With HSE06@PBE, we obtain for CsRbPb2Br6 in P4/mmm a calculated band gap of 2.12 eV.
Calculations on CaAu2O4 in I41/a with GGA-PBE yield a calculated band gap of 1.69 eV.
With GGA-PBEsol, we obtain for HfSiO4 in Cmmm (+1.5% shear strain between [010] and [100]) a calculated band gap of 1.80 eV. As measured, unstrained HfSiO4 (amorphous) has a band gap of 6.0 eV.
Calculations on Al4Se3S in P3m1 (+3% biaxial strain in the (0001) plane) with PBE0@PBE yield a calculated band gap of 2.41 eV.
Calculations on InGaS3 in R32 with MS2 yield a calculated band gap of 0.94 eV. Experimentally, InGaS3 (P61) has a band gap of 2.73 eV (imaging spectroscopic ellipsometry).
Calculations on lime (CaO) (at 8 GPa) with GLLB-SC yield a calculated band gap of 7.24 eV. Measurements on CaO (Fm-3m) at ambient pressure find a band gap of 6.9 eV (direct, from optical data).
With r²SCAN+rVV10, we obtain for ScNiZn in Cmcm a calculated band gap of 0.00 eV.
Calculations on titania (TiO2) in P3121 with r²SCANh yield a calculated band gap of 4.74 eV. In experiments on TiO2 (phase not stated), the band gap is 3.03 eV (0 K).
With GGA-PBE, we obtain for titanium orthosilicate (TiSiO4) in R-3m a calculated band gap of 3.23 eV.
Calculations on Ag2CuSn in P21/m (+2.4% biaxial strain in the (001) plane, other dimensions held) with GGA-PBE yield a calculated band gap of 0.00 eV.
With GW (G₀W₀@LDA), we obtain for c-silicon a calculated band gap of 1.23 eV. Experimentally, it has a band gap of 1.1 eV (diamond cubic).
Calculations on GeY2S4 in I-4m2 (+1.5% uniaxial strain along [001]) with HSE06@PBE yield a calculated band gap of 1.93 eV.
Calculations on ordered Sn0.1Si0.9 in R3m (on the lattice of GeSi9) with GFN1-xTB (tight binding) (remark: doubtful: the gap is so narrow that the bands may be crossed or inverted) yield a calculated band gap of 0.10 eV.
With r²SCAN+D3(BJ), we obtain for SrHg in Pm-3m a calculated band gap of 0.00 eV.
With RPBE, we obtain for TiTaSi4 in F222 a calculated band gap of 0.00 eV.
Calculations on InGa2N3 in P3m1 with PBE0@PBE yield a calculated band gap of 1.88 eV.